| Compound | Space group | Case | Functional | Remark | Mean atomic volume [A^3/atom] | observed |
|---|---|---|---|---|---|---|
| ReNiSb | F-43m | - | RPBE | - | 17.5 | - |
| LaAlO3 | P3m1 | - | MACE-MPA-0 (machine-learned potential) | doubtful: it relaxed to a cell whose proportions differ from the given one's by over 8% | 13.8 | LaAlO3 (Pm-3m): volume 11.08 Å³/atom (diffraction) |
| ordered GeS0.25Se0.75 | Pmm2 | - | rev-vdW-DF2 | - | 22.3 | - |
| Hf3Zr2N5 | R-3m | +1.5% uniaxial strain along [010] | PET-OMat-S (machine-learned potential) | - | 11.9 | - |
| KBiO2 | R-3m | at 2.5 GPa | DFT-PBEsol | - | 16.7 | KBiO2 (C2/c) at ambient pressure: volume 18.92 Å³/atom (diffraction) |
| TiTaN2 | P-3m1 | - | DFT-r2SCAN | - | 10.3 | - |
| NbW | Cmmm | - | MACE-MPA-0 (machine-learned potential) | - | 17.0 | - |
| Al4P2AsSb | Pmm2 | -1% uniaxial strain along [010] | DFT-r2SCAN | - | 23.0 | - |
| alpha-quartz SiO2 | P3221 | - | DFT-PBEsol | - | 12.9 | volume 12.55 Å³/atom (diffraction) |
| Rb5NaSe3 | P-62m | - | vdW-DF-cx | - | 38.5 | - |
| NbSSe | P-6m2 | - | PBE+D3(BJ) | - | 19.9 | - |
| KBe2BO3F2 | R32 | at 15 GPa | DFT-r2SCAN | - | 8.5 | KBe2BO3F2 (R32) at ambient pressure: volume 11.78 Å³/atom (diffraction) |